PdAg2Cu3Sn2 in Pm was studied in LDA+SOC, where its average DOS within approximately ±0.2 eV of the Fermi level equals 0.317 states/eV per atom. CdSnO3 in R32 was studied in DFT-PBEsol, where its electron effective mass equals 0.15 mₑ. Within DFT-PBEsol, GePb2C3 in C2/m is found to have a formation energy per atom of 1.00 eV per atom. Within DFT-PBE, MoCrB8 in C2/m (P = 9 GPa) is found to have a longest Mo–X distance (X = first-shell neighbor) of 2.289 Å and a volume change of -3.100 %. Within DFT-PBE, GaAlN2 in P3m1 (remark: without LO-TO splitting) is found to have a highest phonon wavenumber at q = 0 (without LO–TO splitting) of 684 cm⁻¹. zinc-blende ZnS in F-43m (+2.4% biaxial strain in the (001) plane) was studied in DFT (LDA), where its volume per atom equals 18.9 A^3/atom. Experiment gives unstrained ZnS (F-43m) a volume of 19.78 Å³/atom (diffraction). Within GFN1-xTB (tight binding), B2PAs in P-4m2 is found to have a Debye characteristic temperature from elastic data of 786.7 K. Within PET-OMat-S (machine-learned potential), TiCrAlC in P6_3mc is found to have a formation energy per atom of -0.48 eV per atom. ThNi2Ge2 in P4/nmm was studied in SevenNet-0 (machine-learned potential) (remark: without LO-TO splitting), where its highest phonon wavenumber at q = 0 (without LO–TO splitting) equals 239 cm⁻¹. Within DFT-HSE06, cubic GeTe in Fm-3m is found to have a theoretical band gap of 0.49 eV. Measurements on GeTe (amorphous) find an optical gap of 0.7 eV (298 K, Tauc extrapolation, optical absorption). Within DFT-PBEsol, SiP2O7 in P6_3/m (+2% (0001) biaxial strain, out-of-plane dimension fixed) is found to have an electron effective mass of 0.54 mₑ. Within WC, K5AuO2I2 in Pbam (P = 2 GPa) is found to have a volume per atom of 25.5 A^3/atom. As measured, K5AuO2I2 (Pbam) at ambient pressure has a volume of 27.84 Å³/atom (diffraction). Within Tersoff (force field), Si2C3 in R3m (at 6 GPa) (remark: doubtful: it relaxed to a cell whose proportions differ from the given one's by over 8%) is found to have a volume per atom of 9.9 A^3/atom. VNb2TaO8 in P2/m (uniaxial ε_[100] = +2%, ε⊥ = 0) was studied in DFT-PBE (remark: doubtful), where its average DOS within approximately ±0.4 eV of the Fermi level equals 0.564 states/eV per atom, its spin polarization around the Fermi energy equals -1.26 %, its largest local spin magnetic moment μ_spin equals 0.258 μB and its total energy per atom referenced to zero strain equals 5.338 meV atom⁻¹. Within MS2, Hf2TaGeO8 in Pmm2 is found to have an average DOS within approximately ±0.4 eV of the Fermi level of 0.173 states/eV per atom. Within mBJ, Sc2AsPO8 in I-4m2 ((001)-plane biaxial strain: +0.75%) (remark: doubtful: the k-points may have missed a band edge, or a crossing of bands) is found to have an electron effective mass of 1.02 mₑ. Within GW (G₀W₀@PBEsol), In2AlPAs2 in Cm is found to have a theoretical Eg^dir of 0.989 eV. TiO2-II in Pbcn (+1% uniaxial strain along [001]) was studied in GFN1-xTB (tight binding) (remark: doubtful), where its electron effective mass equals 3.85 mₑ. Measurements on unstrained TiO2 (anatase, I41/amd) find an electron mass of 1 m_e (approximate). Hf3ZrSe8 in C2/m (-2.4% biaxial strain in the (100) plane) was studied in PBE+D3(BJ), where its longest Se–X distance (X = first-shell neighbor) equals 2.668 Å and its (100) out-of-plane strain equals 0.877 %. Within DFT-PBE, TiMo2SnS8 in C2/m ((001)-plane biaxial strain: +0.8%) is found to have an average DOS within approximately ±0.4 eV of the Fermi level of 0.503 states/eV per atom, a total energy per atom referenced to zero strain of 0.617 meV atom⁻¹ and a mean in-plane stress (negative in compression) of 0.770 GPa. TiSi3O8 in Fmm2 was studied in SevenNet-l3i5 (machine-learned potential), where its formation energy per atom equals -2.84 eV per atom. Within DFT-r2SCAN, H3Cu2O3Cl in R-3m is found to have a cell length a of 6.899 Å, a lattice constant c of 13.75 Å, a theoretical density of 3.753 g/cm3 and an average nearest-neighbor distance of 1.330 Å. Measurements on it find a = 6.827, c = 14.041 Å (diffraction) and a density of 3.74 g/cm³ (paratacamite). MgZnO2 in Pmn2_1 was studied in SevenNet-0 (machine-learned potential), where its E − E(Pm ordering) equals -1.314 meV atom⁻¹. Zn2Ga2C3 in R3m was studied in optB88-vdW, where its formation energy per atom equals 0.79 eV per atom.